First-principles data

Formula, Symmetry, System, Theory, Remark, Result, experimental value
RbTbSe2, R-3m, based on the r²SCAN-rVV10 crystal structure, DD-RSH-CAM, 4f levels left out, calculated lowest direct bandgap 4.11 eV, -
BeBr2, Ibam, -, LAK, -, E_form -1.09 eV/atom, formation enthalpy = -356 kJ/mol (298 K)
LuNiC2, Amm2, -, r²SCAN0, -, E_form -0.39 eV/atom, -
Ca2CuO3, Immm, -, DFT (LDA), -, volume 11.7 Å^3/atom, volume = 12.56 Å³/atom (diffraction)
orthorhombic CuGeO3, -, -, revPBE+D3, -, static relative permittivity 9.1, -
LaB6, Pm-3m, -, BLYP, -, lattice constant a 4.187 Å, a = 4.155 Å (294 K)
rock-salt TaC, Fm-3m, -, PBE0, -, compression modulus 355 GPa, "bulk modulus = 330 GPa (298 K, isothermal)"
ScNi, Pm-3m, -, HSE06+D3, -, lattice constant a 3.095 Å, "a = 3.171 Å (polycrystal, X-ray diffraction)"
defect chalcopyrite HgGa2Se4, I-4, -, PBE0, -, calculated lowest direct bandgap 2.48 eV, "smallest direct gap = 1.95 eV (thiogallate, 300 K, optical)"
Rb3Ta2AsS11, Cc, -, DFT-r2SCAN, -, E_form -1.00 eV/atom, -
ReSi, P213, -, RPBE, -, E_form -0.26 eV/atom, "formation enthalpy = -52.7 kJ/mol (cubic, 298 K, uncertainty 20.9 kJ/mol)"
YNiSb, F-43m, at the r2SCAN geometry, mBJ, -, calculated energy gap 0.33 eV, -